Computed values

| Compound | Space group | System | Method | Remark | Result | observed |
|---|---|---|---|---|---|---|
| Fe5Co2Pd | R3m | - | DFT-PBEsol | - | magnetic moment 2.1 Bohr magnetons per atom | - |
| AlGa3N2As2 | P3m1 | constrained to the In3AlN2As2 lattice | DFT-r2SCAN | doubtful: the result may have an error that comes from the set-up or the analysis | average distance from the Ga site to the atoms in its nearest-neighbour shell 2.320 Å | - |
| Ru4TiGe3 | I4/mmm | - | DFT-PBEsol | - | enthalpy of formation -0.5 eV/atom | - |
| RuLaGe | P4/nmm | - | PET-MAD-S 1.6 (machine-learned potential) | - | average volume per atom 22 Å3/atom | - |
| SnAu6Rb2Ge | R3m | - | DFT-PBEsol | - | enthalpy of formation -0.2 eV/atom | - |
| AlW7 | P4/mmm | - | HSE03 | - | D(E) averaged from about 0.2 eV below to about 0.2 eV above E_F 0.437 states/eV per atom | - |
| TlSe-type thallium indium disulfide | I4/mcm | - | DFT-r2SCAN | - | elastic constant C33 100.2 GPa; elastic constant C44 9.63 GPa; Voigt-Reuss-Hill Poisson ratio ν_VRH 0.302; polycrystalline longitudinal sound velocity 2.882 km s⁻¹; aggregate shear-wave velocity V_S 1.534 km s⁻¹; Θ_D (elastic) 172.0 K | - |
| Bi5Zr3In | P6/mmm | - | DFT-r2SCAN | doubtful | D(E) averaged from about 0.2 eV below to about 0.2 eV above E_F 0.616 states/eV per atom | - |
| SnHf2SSe5 | P3m1 | - | DFT (LDA) | doubtful: it includes the strain energy of another functional's geometry | enthalpy of formation -1.0 eV/atom | - |
| beta-CuCNS | R3m | - | AM05 | - | average volume per atom 17 Å3/atom | CuCNS (Pbca): volume = 16.53 Å³/atom (diffraction) |
| PtNb5 | C2/m | - | OFR2 | - | D(E) averaged from about 0.2 eV below to about 0.2 eV above E_F 0.798 states/eV per atom | - |
| anatase TiO2 | I41/amd | +3.38% shear strain between [001] and [100] | BLYP | - | direction-averaged hole mass m_h (harmonic mean) 1.527 m_0; elastic strain energy 2.158 meV per atom; τ 1.597 GPa | unstrained TiO2 (anatase, I41/amd): hole mass = 0.8 m_e |
| VTiTaC3 | Imm2 | - | DFT-PBEsol | - | computed energy gap 0.0 eV | - |
| SnSi4C3Ge2 | Imm2 | under biaxial strain of +0.5% in the (100) plane | rev-vdW-DF2 | - | D(E) averaged from about 0.2 eV below to about 0.2 eV above E_F 0.172 states/eV per atom; elastic strain energy 0.215 meV per atom; average in-plane stress (σ_xx + σ_yy)/2 (tensile > 0) 0.490 GPa | - |
| U2NBiTe2 | P-4m2 | - | PBEsol+SOC | - | magnetic moment 0.7 Bohr magnetons per atom | - |
| Ag5ScAs | P4/mmm | - | DFT-PBEsol | - | average volume per atom 19 Å3/atom | - |
| C12H10CuN12 | P-1 | under biaxial strain of +0.75% in the (001) plane | r2SCAN+D3(BJ) | - | lattice constant a 6.302 Å; lattice parameter b 7.152 Å; c lattice constant 9.142 Å; ρ_calc 1.745 g/cm³; average distance from each atom to its closest neighbor 1.168 Å; minimum distance from H to its nearest neighbors 1.009 Å | - |
| LaScO2Se | Cmcm | - | DFT-PBEsol | - | average volume per atom 18 Å3/atom | - |
| Ga3Co4Cr | P4/mmm | - | DFT-PBEsol | - | Voigt–Reuss–Hill shear modulus 75.72 GPa; E_VRH 202.7 GPa; elastic constant C11 269.4 GPa; elastic constant C12 164.8 GPa; elastic constant C13 194.2 GPa; elastic constant C33 237.0 GPa | - |
| Ta (tantalum metal) | Im-3m | - | LAK | - | average volume per atom 19 Å3/atom | volume = 18.06 Å³/atom (diffraction) |
| Al2ScLaO6 | P-3m1 | - | RPA@r2SCAN | - | enthalpy of formation -3.4 eV/atom | - |
| PtRuLaSi2 | P4/nmm | - | HSE03 | - | average volume per atom 18 Å3/atom | - |
| ZnAl5Y4 | Amm2 | +0.5% uniaxial strain parallel to [100] | DFT-r2SCAN | - | computed energy gap 0.0 eV | - |
| Ni4Pt7 | P-1 | under biaxial strain of -2% in the (010) plane | DFT-PBEsol | - | lattice constant a 4.509 Å; lattice parameter b 4.754 Å; c lattice constant 6.928 Å; ρ_calc 18.18 g/cm³; average distance from each atom to its closest neighbor 2.580 Å; minimum distance from Pt to its nearest neighbors 2.565 Å | - |